Simulation summary

When the (10-11) surface plane of Cd(SH)Br (P63mc) is calculated with r2SCAN+rVV10 (remark: may be polar), the surface energy per unit area is 0.72 J/m².
When In3W4Se11 (P321) (carriers: holes) is calculated with HSE06 with spin-orbit coupling where it matters, at 300 K, the valence-band DOS effective mass m_d* from HSE06 is 1.26 m₀.
When CdAl4As2Se4 (C222) is calculated with r2SCAN+rVV10, the compression modulus is 49 GPa.
When LiVO2(OH)2 (P21) is calculated with G0W0 from r2SCAN, the minimum direct band gap E_g (G0W0 on r2SCAN) is 6.77 eV and the energy of the minimum direct gap above E_g in r²SCAN-based G₀W₀ is 0.02 eV.
We ran HSE06 on KSi2P3 (C2/c) and found that its calculated energy gap is 1.67 eV.
We ran r2SCAN on the (1 9 1) surface plane of Ni2Pd4Pt3 (Cmmm) and found that its vacuum work function is 5.16 eV.
When Mg2CdBe2Te5 (P21) is calculated with r2SCAN+rVV10, the total magnetic moment per atom is 0.00 μ_B/atom.
We ran r2SCAN+rVV10 on Ba7Hf4O13(O2)2 (C2/c) and found that its heat of formation is -3.33 eV atom⁻¹.
When MgHgGe2P4 (I-4) is calculated with r2SCAN, the r2SCAN high-frequency relative permittivity is 10.71.
When the (1 0 0) surface plane of CsLaTa2O7 (Pmc21) is calculated with r2SCAN, the E_vac − E_VBM is 4.61 eV.
We ran r2SCAN on RuOsSi4 (Cmce) and found that its volume per atom is 14.0 Å^3/atom.
We ran r2SCAN+D4 on the (0 1 0) surface plane of LaTe3 (Cmcm) and found that its surface energy per unit area is 0.15 J/m².
We ran r2SCAN on orthorhombic SrSnO3 (Pnma) and found that its volume per atom is 13.3 Å^3/atom. When it is measured, the volume is 13.07 Å³/atom (diffraction).
When the (0 1 0) surface plane of Ni3GaGe4Si (Imm2) (non-spin-polarized) is calculated with r2SCAN, the surface energy per unit area is 0.90 J/m².
When W7Zn (Cmme) is calculated with r2SCAN, the heat of formation is 0.04 eV atom⁻¹.
When Li6Rh4Pt8Ge3Si3 (C2/m) is calculated with r2SCAN, the volume per atom is 13.0 Å^3/atom.
We ran r2SCAN on NaLa3O5 (R-3m) and found that its G is 36 GPa and its Young's modulus is 99 GPa.
When Cu15Zn8InGe8S32 (P-4) is calculated with r2SCANh, the calculated band gap in the presence of spin-orbit coupling is 0.94 eV, the volumetric mass density is 4.37 g/cm3 and the E_hull (compound itself excluded from the hull) is 41 meV/atom.
When ScZrCu2As3 (P21/m) is calculated with r2SCAN, the compression modulus is 109 GPa.
We ran r2SCAN on AgMg2GaSe4 (Pmn21) and found that its total magnetic moment per atom is 0.00 μ_B/atom.
When Y8O10(O2)F2 (P-1) is calculated with r2SCAN, the heat of formation is -3.73 eV atom⁻¹.
When the (211) surface of TiPt8 (I4/mmm) is calculated with r2SCAN, the vacuum work function is 5.01 eV.
When the (1 1 -1) surface plane of Ga2Ge2O7 (C2/c) is calculated with r2SCAN, the E_vac − E_VBM is 8.24 eV.
We ran r2SCAN on the (0001) surface of Mg3Ga3N5 (R-3m) and found that its surface energy per unit area is 0.81 J/m².
We ran r2SCAN on Hg2CdZnSeS3 (Cm) and found that its total magnetic moment per atom is 0.00 μ_B/atom.
We ran HSE06 on BiScTeO6 (P-31c) and found that its calculated energy gap is 3.47 eV.
We ran r2SCAN on ReOs (Pmma) and found that its volumetric mass density is 21.84 g/cm3, its E_hull (compound itself excluded from the hull) is -16 meV/atom, its cohesive energy per atom is 7.82 eV atom⁻¹ and its density of states at the Fermi level is 0.65 per eV per atom.
When ZnTiMoO6 (Pbcn) (start: r²SCAN) is calculated with G0W0 from r2SCAN, the minimum direct band gap E_g (G0W0 on r2SCAN) is 4.08 eV and the energy of the minimum direct gap above E_g in r²SCAN-based G₀W₀ is 0.00 eV.
When the (10-11) surface plane of AlB2-type YB2 (P6/mmm) is calculated with r2SCAN, the vacuum work function is 3.20 eV.
We ran r2SCAN on the (0 0 1) surface plane of La2NiCu2 (C2/m) (non-spin-polarized) and found that its vacuum work function is 2.77 eV.
We ran r2SCAN on AcMgNi4 (F-43m) and found that its compression modulus is 107 GPa.
When Mn5Al2B2 (Cmce) is calculated with r2SCAN, the G is 92 GPa and the Young's modulus is 220 GPa.